DFT results

## Pd3P2S8 in P-3m1, on the r2SCAN+rVV10 structure
r²SCANh results
calculated energy band gap: 2.4 eV
lab value: optical gap 2.2 eV (trigonal, approximate)

## Ag5SbS4 in Cmc21
HSE06, corrected for spin-orbit coupling results
calculated energy band gap: 1.5 eV
lab value: band gap 1.6 eV (stephanite)

## chalcopyrite CdGeAs2 in I-42d
LAK results
a: 6.095 Å
cell parameter along the c axis: 11.526 Å
lab value: a = 5.943 Å

## AgSbO3 in No. 227
r²SCAN0 results
ΔHf: -1.2 eV atom⁻¹

## rhodium silicide Rh2Si in No. 62
r²SCAN+D4 results
ΔHf: -0.8 eV atom⁻¹

## Co4Nb2O9 in P-3c1
r²SCANh results
volume per atom: 11 Å³/atom
lab value: volume 10.96 Å³/atom (diffraction)

## L12 Rh3Zr
r²SCAN+D4 results
a: 3.919 Å
lab value: a = 3.887 Å (Cu3Au-type, rhodium-rich end of homogeneity range)

## tetragonal GdC2
vdW-DF-cx results
a: 3.686 Å
cell parameter along the c axis: 6.237 Å
lab value: a = 3.718, c = 6.275 Å (diffraction)

## potassium copper niobium sulfide K2CuNbS4 in No. 70
LDA results
ΔHf: -1.1 eV atom⁻¹

## Cr2GaC in P63/mmc
r²SCANh results
remark: in its own antiferromagnetic order
magnetic moment: 0.0 Bohr magnetons per atom

## Li2MoO6Te in No. 14
r²SCAN results
calculated energy band gap: 3.3 eV

## Hg3AsS4Br in No. 186
HSE06 results
calculated energy band gap: 2.5 eV
lab value: optical gap 2.43 eV (taken as an indirect gap, at room temperature, from a Tauc plot of absorption, on a single crystal)

## europium magnesium antimonide EuMg2Sb2 in No. 164, lattice parameters and atomic positions from r2SCAN+rVV10
r²SCANh results
calculated Eg^dir: 1.23 eV

## filled skutterudite Ru4LaSb12
AM05 results
a: 9.258 Å
lab value: a = 9.27 Å (X-ray diffraction)

## niobium iodide NbI5 in No. 2
r²SCAN results
volume per atom: 42 Å³/atom
lab value: volume 37.95 Å³/atom (diffraction)

## Na2Be4B4O11 in No. 1
r²SCAN+rVV10 results
volume per atom: 9 Å³/atom

## beryllonite (BeNaPO4)
PBEsol results
electronic contribution to the dielectric constant: 2.56

## B2 AlRh in No. 221
SCAN results
a: 2.959 Å
lab value: a = 2.98 Å (CsCl type)

## tetragonal Na3PS4
LDA results
ΔHf: -0.9 eV atom⁻¹

## Sn2P2Se6 in No. 14
r²SCAN+D3 results
calculated energy band gap: 1.4 eV
lab value: band gap 1.73 eV (single crystal)

## magnesite (MgCO3) in No. 167
rev-vdW-DF2, Reuss's bound, as under hydrostatic pressure results
compression modulus: 106 GPa
lab value: bulk modulus 111 GPa (calcite-type rhombohedral, single crystal, single-crystal XRD under pressure)

## VLaI5O16 in No. 14
r²SCAN+D4 results
volume per atom: 15 Å³/atom
lab value: volume 15.52 Å³/atom (293 K, diffraction)

## gallium tin sulfide Ga2Sn2S5 in No. 33
HSEsol results
calculated energy band gap: 2.1 eV
lab value: Ga2Sn2S5 (orthorhombic): band gap 2.02 eV

## NaInTe2O6 in No. 61
MS2 results
ΔHf: -1.4 eV atom⁻¹

## Sc-Sn compound Sc5Sn3 in No. 193
rVV10 results
magnetic moment: 0.0 Bohr magnetons per atom

## geikielite (MgTiO3) in R-3
PBE results
highest Γ phonon frequency (with NAC): 778 cm-1

## PbCsI2Br in No. 62, lattice parameters and atomic positions from r2SCAN+rVV10
HSE06 with spin-orbit coupling results
calculated energy band gap: 1.3 eV

## alpha-W2LuKO8
r²SCAN results
E_coh: 6.41 eV atom⁻¹

## KBaB5O9 in P21/c
vdW-DF-cx results
a: 6.697 Å
length of lattice vector b: 14.480 Å
cell parameter along the c axis: 8.414 Å
angle between the a and c axes: 104.73 °

## Al2Mo3O12 in P21/c
PBE+U results
electronic contribution to the dielectric constant: 3.13

## Sr2PbO4-type SnCd2O4
HSE06+D3 results
volume per atom: 12 Å³/atom
lab value: volume 12.51 Å³/atom (diffraction)

## zircon-type YAsO4
revPBE results
a: 7.211 Å
cell parameter along the c axis: 6.367 Å
lab value: a = 7.039, c = 6.272 Å (chernovite, single crystal)